Simulation summary

Formula; Symmetry; System; Theory; Remark; Result; observed
ordered Sc₀.₅Al₀.₅N; P3m1, #156; -; PBEsol; without LO-TO splitting; highest zone-center phonon frequency 745 cm⁻¹; -
ScCo₃B₂ (scandium cobalt boride); P6/mmm, #191; -; PBEsol; -; resistivity times mean free path, ρλ (along c) 4.540 10⁻¹⁶ Ω m²; -
calcium hafnium oxide; R3c, #161; -; DD-RSH-CAM; -; theoretical band gap 7.86 eV; -
HgPbSSe; P3m1, #156; -; HSE06; -; theoretical band gap 1.45 eV; -
W-Ir-Ni compound W₂IrNi; Pmm2, #25; -; r²SCAN+rVV10; -; theoretical band gap 0.00 eV; -
Sn₂Pb₅S₅Se₂; R3m, #160; -; HSE06; -; theoretical smallest direct gap 0.443 eV; -
Ba-Ag-Zn compound Ba₄AgZn; P4/mmm, #123; -; optPBE-vdW; -; theoretical band gap 0.00 eV; -
Rb₂PdF₅ (rubidium palladium fluoride); P4/mmm, #123; +2.4% (100) biaxial strain; r²SCAN+SOC; -; "density of states within about 0.2 eV of the Fermi level 0.074 states/eV per atom; energy relative to the unstrained cell 5.451 meV/atom; mean in-plane stress, positive in tension 1.780 GPa"; -
CuPF6; Fm-3m; -; PET-MAD-S 1.6 (machine-learned potential); -; lowest optical phonon at the zone centre (negative if imaginary) -73.51 cm⁻¹; -
Ir2PtNi; I-4m2; +0.75% biaxial strain in the (001) plane; PBEsol; -; volume 13.5 Å³ per atom; -
Ti6O; P-31m; -2% uniaxial strain along [11-20]; GFN1-xTB (tight binding); -; lowest optical phonon at the zone centre (negative if imaginary) 155.5 cm⁻¹; -
hafnium monosulfide; I4₁md, #109; -1% (001) biaxial strain; HISS; -; "theoretical smallest direct gap 0.630 eV; energy relative to the unstrained cell 3.842 meV/atom; mean in-plane stress, positive in tension -3.682 GPa"; -
ZrCl4; I-42m; -; r²SCAN+D3(BJ); -; volume 31.4 Å³ per atom; ZrCl4 (P2/c): volume 27.82 Å³/atom (diffraction)
chalcopyrite-type zinc tin antimonide; -; +0.75% (110) biaxial strain; r²SCAN+SOC; -; "energy relative to the unstrained cell 1.030 meV/atom; mean in-plane stress, positive in tension 0.706 GPa"; -
Cu2SnSb; R-3m; -; LDA; -; "density of states within about 0.2 eV of the Fermi level 0.405 states/eV per atom; mean Fermi velocity 11.23 10⁵ m/s"; -
Ba2HfTaO6; Fm-3m; -; LDA; -; formation energy -3.55 eV per atom; -